formula & space group & functional & remark & E$_{f}$ [eV atom⁻¹] & experiment \\
\hline
tetragonal NbNi & P4/mmm, no. 123 & DFT (LDA) & doubtful: it includes the strain energy of another functional's geometry & -0.15 & Nb6.5Ni6.5 (alloy, R-3m): formation enthalpy = -293.8 kJ/mol (calorimetry) \\